* Hg1 Mg2 Sn1 (space group Fm-3m, no. 225): HSE06 hybrid DFT ΔE_f -0.18 eV/atom
* trigonal cesium nonachlorodibismuthate: MACE-MPA-0+D3(BJ) (machine-learned potential) V/N 34.5 A^3/atom
* Cd5SSe2Te2 (space group R3m): rVV10 V/N 31.7 A^3/atom
* Al2 In1 Zr1 (space group P4/mmm, no. 123): PET-OMAD-S (machine-learned potential) ΔE_f -0.37 eV/atom
* HfZrPtS6 (space group P3m1): r²SCAN+D3(BJ) directionally averaged hole effective mass (harmonic mean) 1.010 m0
* Lu3 S2 Sb2 Y1 (space group Cm, no. 8): SevenNet-0 (machine-learned potential) ΔE_f -1.52 eV/atom
* W5Mo4 (space group I4/mmm), -1% biaxial strain in the (100) plane: r2SCAN meta-GGA V/N 15.6 A^3/atom
* Al1 Hf1 Pt1 Rh1 (space group I-4m2, no. 119): r2SCAN meta-GGA ΔE_f -1.08 eV/atom
* Sb1 Sc1 Se1 (space group P4/nmm, no. 129), +3% [001] uniaxial strain: r²SCAN+SOC V/N 24.9 A^3/atom
* ordered Hg0.2Zn0.8S0.8Te0.2 (space group R3m, no. 160): DFT (PBEsol) second-order elastic constant C44 22.00 GPa, Poisson's ratio (Voigt–Reuss–Hill average) 0.327, polycrystalline longitudinal sound velocity 4.294 km s⁻¹, aggregate shear-wave velocity V_S 2.179 km s⁻¹, elastic Debye temperature θ_D 259.4 K
* Cd4SnS5 (space group I4/mmm), at 0.5 GPa: rev-vdW-DF2 N(E) within ~0.2 eV of E_F 0.113 states/eV per atom
* M'-type yttrium tantalate, under biaxial strain of +2% in the (100) plane: GLLB-SC theoretical E_g 6.77 eV; vs expt.: YTaO4 (P2/c): optical gap 5.1 eV (at an unstated temperature, from absorption and luminescence, on a powder)
* ordered Ga0.25Al0.75As0.25Sb0.75 (space group Amm2, no. 38), pressure: 1 GPa: N12 (remark: without LO-TO splitting) highest optical phonon frequency at Γ 357 cm-1
* isoferroplatinum (FePt3), under biaxial strain of +1.6% in the (001) plane: HSE06 hybrid DFT (remark: not the ground state) magnetic moment per atom 1.32 μB/atom; vs expt.: unstrained FePt3 (disordered, Fm-3m): saturation moment per atom 1 μB (disordered by plastic deformation, 24.9 at.% Fe)
* wurtz-stannite Ag2ZnSiS4: PET-OMat-S (machine-learned potential) (remark: without LO-TO splitting) highest optical phonon frequency at Γ 505 cm-1
* Cd5SnS4Se2 (space group P-3m1): SOGGA theoretical E_g 0.00 eV